Simulation summary

AM05 predicts that rhombohedral NaScSe2 [R-3m, No. 166] has a calculated Eg of 1.26 eV.
MACE-MPA-0 (machine-learned potential) predicts that tetragonal CuSnAs2 [I-42d, No. 122] has a GH of 20.22 GPa, a Young's modulus E in the Hill approximation of 54.54 GPa, an elastic constant C11 of 77.18 GPa, an elastic constant C12 of 51.05 GPa, an elastic constant C13 of 51.42 GPa and an elastic constant C33 of 78.58 GPa.
HSE06 predicts that tetragonal CaAl3Zn [I4mm, No. 107] (at the lattice parameters of CaMg3Zn) has an electronic density of states near the Fermi level (within about 0.2 eV) of 0.265 states/eV per atom.
WC predicts that orthorhombic PdGeTe [Pmn2_1, No. 31] has an electronic density of states near the Fermi level (within about 0.2 eV) of 0.370 states/eV per atom.
PBE0+SOC gives rhombohedral In7P6Sb [R3m, No. 160] (shear strain of +3% between the [1-100] and [11-20] directions) a calculated Eg of 0.38 eV.
r2SCAN+SOC predicts that FrLiHgTeSe [C2221] has a ΔHf of -0.97 eV per atom.
DD-PBE0 gives α-AgGaO2 [R-3m, No. 166] (shear strain of +1.5% between the [11-20] and [0001] directions) a calculated minimum direct band gap of 3.524 eV. Measurements on unstrained AgGaO2 (Pna21) find a band gap of 2.2 eV (powder).
PBEsol predicts that HgZn3S3Te [R3m] has an atomic volume of 22.5 Å³ per atom.
HSE06 predicts that cubic TaZrMo4 [F-43m, No. 216] has an atomic volume of 17.4 Å³ per atom.
optB88-vdW gives monoclinic TaNb3Pt [Cm, No. 8] an electronic density of states near the Fermi level (within about 0.4 eV) of 0.881 states/eV per atom.
rev-vdW-DF2 gives Ta4Nb2C3 [P3m1] an electronic density of states near the Fermi level (within about 0.2 eV) of 0.256 states/eV per atom.
LDA gives monoclinic Ti2Zr4B3C [C2, No. 5] (remark: doubtful: it includes the strain energy of another functional's geometry) a ΔHf of -0.42 eV per atom.
HSE06 predicts that hexagonal CsMgCl3 has a calculated Eg of 6.58 eV. Measurements on CsMgCl3 (P63/mmc) find a band gap of 8.5 eV.
PBEsol+SOC predicts that FeCu3C6N6 [P-31m] has an electronic density of states near the Fermi level (within about 0.4 eV) of 0.475 states/eV per atom, a largest single-site spin moment (m_max) of 0.541 μ_B and a maximum on-site orbital magnetic moment (absolute value) of 0.086 μ_B.
BEEF-vdW predicts that tetragonal CaMgBi [I4/mmm, No. 139] has a calculated Eg of 0.00 eV.
PBEsol predicts that trigonal AgSnGaF6 [P312, No. 149] (at p = 10 GPa) (remark: without LO-TO splitting) has a highest-frequency Γ mode without LO–TO splitting of 538 cm-1.